fluorite-type AuIn2, uniaxially strained by +0.5% along [001]; DFT-PBEsol; mean atomic volume 23.4 Å³ per atom [measured: unstrained AuIn2 (Fm-3m): volume = 22.91 Å³/atom (diffraction)]
rock-salt CTi [Fm-3m, no. 225], under biaxial strain of -1.2% in the (001) plane; GFN1-xTB (tight binding); mean atomic volume 9.7 Å³ per atom [measured: unstrained CTi (Fm-3m): volume = 10.13 Å³/atom (diffraction)]
MnP-type IrSi [Pnma]; PET-MAD-S 1.6 (machine-learned potential) (remark: doubtful: it relaxed to a cell whose proportions differ from the given one's by over 8%); mean atomic volume 14.4 Å³ per atom [measured: volume = 13.99 Å³/atom (diffraction)]
anatase-type O2Sn [I4_1/amd, no. 141]; PET-OMAD-S (machine-learned potential); mean atomic volume 13.7 Å³ per atom [measured: O2Sn (P42/mnm): volume = 11.92 Å³/atom (diffraction)]
monoclinic Cd2P2Sr [C2/m, no. 12]; PET-OMAD-S (machine-learned potential); mean atomic volume 23.1 Å³ per atom
AlB2-type B2Ti; DFT-PBEsol; mean atomic volume 8.4 Å³ per atom [measured: volume = 8.59 Å³/atom (diffraction)]
cubic Ca3MgS4 [Pm-3m, no. 221]; PET-MAD-S 1.6 (machine-learned potential); mean atomic volume 22.0 Å³ per atom
rhombohedral Mo3Ta2 [R-3m, no. 166]; PET-OMat-S (machine-learned potential); mean atomic volume 16.7 Å³ per atom
cubic Zr [Fm-3m, no. 225]; DFT-r2SCAN; mean atomic volume 23.3 Å³ per atom [measured: Zr (Im-3m): volume = 23.72 Å³/atom (diffraction)]
Ruddlesden-Popper Ba2ZrO4 [I4/mmm]; DFT-PBEsol; mean atomic volume 16.6 Å³ per atom [measured: volume = 17.16 Å³/atom (diffraction)]
NaCl-type BaSe; DFT (LDA); mean atomic volume 34.2 Å³ per atom [measured: volume = 35.94 Å³/atom (diffraction)]
D022 Al3V, under biaxial strain of +2% in the (001) plane; DFT-r2SCAN; mean atomic volume 14.9 Å³ per atom